DFT results

| crystal | symmetry | system | functional | remark | result | expt. |
|---|---|---|---|---|---|---|
| MnZn$_{11}$Ga | Cm, #8 | - | r²SCAN | - | total magnetic moment per atom 0.2 Bohr magnetons per atom | - |
| InB4Sb5 | Cm | - | GGA-PBEsol | - | mean density of states in a window of roughly ±0.4 eV centred on E$_{F}$ 0.150 states/eV per atom | - |
| Ba$_{3}$MgGe$_{2}$ | Ibam, #72 | (010) surface plane, 23.0 Å film | LDA | - | ionisation energy 2.3 eV | - |
| Ag$_{6}$Sn$_{5}$ | C2/c, #15 | Ag$_{i}$[0] center, 44-atom cell | GGA-PBEsol | - | mean density of states in a window of roughly ±0.4 eV centred on E$_{F}$ 0.359 states/eV per atom | - |
| AuCuF6 | P21/c | (110) surface, 8.6 Å film | OFR2 | doubtful: it includes the strain energy of another functional's geometry | specific surface energy 0.6 J/m^2 | - |
| ordered Sn$_{0.4}$Si$_{0.1}$Ge$_{0.5}$ | Cm, #8 | V$_{Sn}$[0] center (site 3 of 4), 30-atom cell | MS1 | - | mean density of states in a window of roughly ±0.4 eV centred on E$_{F}$ 0.213 states/eV per atom | - |
| rock-salt PbSe | Fm-3m | N substituting for Se, 1 in 16 | LDA | doubtful: it includes the strain energy of another functional's geometry | energy of substitution 3.2 eV | - |
| ZrIrRhIn | I-4m2 | - | HSE06 | - | mean density of states in a window of roughly ±0.4 eV centred on E$_{F}$ 0.205 states/eV per atom | - |
| Cs4RbCuSb2 | R-3m | - | r2SCAN+rVV10 | - | calculated minimum direct band gap 1.515 eV | - |
| Pd$_{2}$AuSe$_{3}$ | P$\bar{3}$m1, #164 | Bi$_{Au}$ center, 1 in 6 | r2SCAN+SOC | - | mean density of states in a window of roughly ±0.4 eV centred on E$_{F}$ 0.260 states/eV per atom | - |
| Cd$_{2}$HgTe$_{3}$ | Cmc2$_{1}$, #36 | - | GGA-PBEsol | - | atomic volume 34 Å^3/atom | - |
| La$_{5}$Ga$_{2}$ | C2/c, #15 | (001) surface plane, 13.0 Å film | mBEEF | - | mean density of states in a window of roughly ±0.2 eV centred on E$_{F}$ 1.190 states/eV per atom | - |
| Mg$_{3}$Cd$_{2}$ZnTe$_{6}$ | P$\bar{4}$m2, #115 | As$_{Te}$ center (site 2 of 3), 1 in 24 | r2SCAN+rVV10 | doubtful | total magnetization of the cell 0.955 μ_B; maximum site-projected spin moment 0.253 μ_B | - |
| Ba$_{3}$YNb$_{2}$O$_{9}$ | P$\bar{3}$m1, #164 | Y$_{i}$[0] center, 30-atom cell, from the pure elements | optB88-vdW | doubtful: it includes the strain energy of another functional's geometry | formation energy E$_{f}$ 6.2 eV | - |
| Sn$_{2}$Si$_{5}$C | Pm, #6 | - | GGA-PBEsol | - | mean density of states in a window of roughly ±0.4 eV centred on E$_{F}$ 0.280 states/eV per atom | - |
| Mo2S3Se | R3m | - | optB86b-vdW | - | calculated highest occupied to lowest unoccupied eigenvalue gap 0.198 eV | - |
| Pd$_{8}$GaGe$_{2}$ | Immm, #71 | Cd$_{Pd}$ center (next to 2 Ga, 2 Ge and 7 Pd), 6.25% Cd | r²SCAN | - | mean density of states in a window of roughly ±0.4 eV centred on E$_{F}$ 0.305 states/eV per atom | - |
| Pt3Al | P4/mbm | Y substituting for Pt (site 2 of 3), 1 in 24 | GGA-PBEsol | - | energy of substitution -1.2 eV | - |
| Ba3ZnInGe2 | C2/c | - | SOGGA | doubtful: it includes the strain energy of another functional's geometry | formation energy from the elements -0.5 eV atom⁻¹ | - |
| gamma-GaSe | R3m, #160 | W$_{Se}$ center (site 1 of 2), 1 in 14 | LDA | doubtful: it includes the strain energy of another functional's geometry | energy of substitution 6.3 eV | - |
| ilmenite CdSnO$_{3}$ | R$\bar{3}$, #148 | Ca$_{Sn}$ center, 1 in 8 | r2SCAN+D3(BJ)-ATM | - | total magnetization of the cell 2 μ_B; maximum site-projected spin moment 0.192 μ_B | - |
| BaCoTaO$_{5}$ | C2/c, #15 | - | r²SCAN | - | maximum site-projected spin moment 2.883 μ_B | - |
| V$_{4}$CP$_{2}$N | P$\bar{3}$m1, #164 | O$_{N}$ center, 1 in 4 | PBEsol+DMFT | - | largest paramagnetic-state d-shell local moment at long times 0.309 μ_B; max. d-shell μ$_{inst}$ 1.840 μ_B | - |
| Ba$_{2}$Mg$_{6}$Ge$_{3}$ | P31m, #157 | Sn$_{Ge}$ center, 1 in 9 | PBEsol+D3 | doubtful: it includes the strain energy of another functional's geometry | energy of substitution 0.0 eV | - |
| HfMoN | P4/nmm | Se substituting for N, 1 in 8 | optB88-vdW | doubtful: it includes the strain energy of another functional's geometry | energy of substitution 5.3 eV | - |
| β-TeI | C2/m, #12 | sheet, 1 layer | HISS | - | calculated minimum direct band gap 2.170 eV; hole effective mass m$_{h}$* harmonically averaged over directions 0.575 m_0 | bulk TeI (α, P-1): optical gap = 1.0 eV (powder, diffuse reflectance) |
| Co$_{5}$Al | P$\bar{6}$2m, #189 | V$_{Co}$[0] center (next to 3 Al and 9 Co), 36-atom cell, Al-rich | GGA-PBEsol | - | formation energy E$_{f}$ 1.4 eV | - |
| YScAl$_{4}$N$_{6}$ | Pm, #6 | - | r²SCAN | doubtful: it includes the strain energy of another functional's geometry | alloy formation enthalpy from the P2/m parent compounds YSc$_{5}$N$_{6}$ and YAl$_{5}$N$_{6}$ 98.58 meV atom⁻¹ | - |
| fergusonite LaNbO$_{4}$ | - | Se$_{Nb}$ center, 1 in 4 | DD-r2SCANH | - | calculated largest E$_{g}$ near the Fermi energy 3.193 eV; calculated highest occupied to lowest unoccupied eigenvalue gap 3.193 eV; total magnetization of the cell 1 μ_B; maximum site-projected spin moment 0.294 μ_B | LaNbO4 (C2/c): optical gap = 4.35 eV (from a fit that allows for excitons, at an unstated temperature, by diffuse reflectance, on a powder) |
| Co$_{2}$Ni$_{3}$As$_{2}$ | - | (010) film, about 11 Å thick (on the ordered crystal's own axes), with Fe for the outermost Co | GGA-PBEsol | - | total magnetic moment per atom 0.4 Bohr magnetons per atom | - |
| Ti$_{2}$CSb | P6$_{3}$/mmc, #194 | (10$\bar{1}$0) surface plane, 5.6 Å film | GGA-PBEsol | - | mean density of states in a window of roughly ±0.2 eV centred on E$_{F}$ 0.896 states/eV per atom | - |
| H$_{3}$OBr | R3m, #160 | sheet, 1 layer | LDA | - | conduction-band effective mass 0.50 m_0 | - |